Task: estimate the PBEsol+DMFT result for the BaFeN3(010) surface [C2/m, monoclinic] (6.6 Å film).
Answer: calculated electronic band gap 0.00 eV

Q: What does HSE06+D3 give for Pt2SSe3 [Pm]?
A: The calculated electronic band gap is 0.35 eV.

Task: estimate the r2SCAN+D4 result for the FH3K2Mg(010) surface [Immm, orthorhombic] (10.1 Å film).
Answer: calculated electronic band gap 3.12 eV

Task: estimate the GAM result for the alpha-AlBr4Cu(101) surface (10.0 Å film).
Answer: calculated electronic band gap 2.65 eV
Measurements on bulk AlBr4Cu (P-42c) find an optical gap of 4.39 eV (powder, diffuse reflectance onset).

Task: estimate the BEEF-vdW result for a (001) film of Y5InTe4 (about 9 Å thick (on the ordered crystal's own axes), with Al for the outermost In).
Answer: calculated electronic band gap 0.00 eV

Task: estimate the M06-2X result for SnGe3SeSTe2 [Pm] (remark: doubtful: the k-points may have missed a band edge, or a crossing of bands).
Answer: calculated electronic band gap 2.23 eV

Task: estimate the HSE06 hybrid DFT result for the (110) surface of Y2ZrAs3 [I4/mmm] (11.2 Å film).
Answer: calculated electronic band gap 0.00 eV

Q: What does GW (G0W0@PBE) give for a 2D sheet of S7SeSn3Zr [Pm, monoclinic] (1 layer)?
A: The calculated electronic band gap is 1.76 eV.

Q: What does HSEsol+SOC give for the Ga2STe2(100) surface [Imm2, orthorhombic] (12.3 Å film)?
A: The calculated electronic band gap is 2.29 eV.

Q: What does HISS give for the HgK2Te2(010) surface [C2/m, monoclinic] (10.6 Å film)?
A: The calculated electronic band gap is 2.81 eV.

Q: What does B3LYP give for AlAs4Ga2In [I-4, tetragonal]?
A: The calculated electronic band gap is 1.58 eV.

Q: What does HSE12s give for a (0001)-oriented film of OSc6Sn2 (about 10 Å thick (on the ordered crystal's own axes), with Al for the outermost Sc)?
A: The calculated electronic band gap is 0.00 eV.

Q: What does HSE06 hybrid DFT give for In3Au [Fm-3m]?
A: The calculated electronic band gap is 0.00 eV.

Q: What does HSE06 hybrid DFT give for a (010)-oriented film of In3IrRh2 (about 13 Å thick ({110} on the underlying cubic axes), with Zn for the outermost In)?
A: The calculated electronic band gap is 0.00 eV.

Q: What does r2SCAN meta-GGA give for a (100)-oriented film of CaSe6Sn4 (about 9 Å thick (on the ordered crystal's own axes))?
A: The calculated electronic band gap is 0.00 eV.

Task: estimate the HSE03 result for the Pb4SSe2Te(11-20) surface [R3m, rhombohedral] (10.8 Å film).
Answer: calculated electronic band gap 1.08 eV

Q: What does r2SCAN meta-GGA give for the (100) surface of BaNi2SnSb [P4/nmm] (4.5 Å film)?
A: The calculated electronic band gap is 0.00 eV.

Task: estimate the HSEsol result for the BCoNi(010) surface [Fdd2, orthorhombic] (6.9 Å film).
Answer: calculated electronic band gap 0.00 eV

Task: estimate the HSE06 hybrid DFT result for Cd4HgSeTe4 [I-4, tetragonal].
Answer: calculated electronic band gap 1.14 eV

Task: estimate the HISS result for the CoNiRu(100) surface [C2/m, monoclinic] (5.2 Å film).
Answer: calculated electronic band gap 0.00 eV

Task: estimate the HSE06 hybrid DFT result for a (110)-oriented film of O2Zr (about 7 Å thick).
Answer: calculated electronic band gap 5.17 eV

Q: What does HISS give for TiNbGe [P4/nmm]?
A: The calculated electronic band gap is 0.00 eV.

Q: What does HSE06 hybrid DFT give for CaI4Tl2 [C2/m, monoclinic]?
A: The calculated electronic band gap is 3.14 eV.

Task: estimate the r2SCAN meta-GGA result for the HfN2Zr(010) surface [Pmmn, orthorhombic] (4.5 Å film).
Answer: calculated electronic band gap 0.00 eV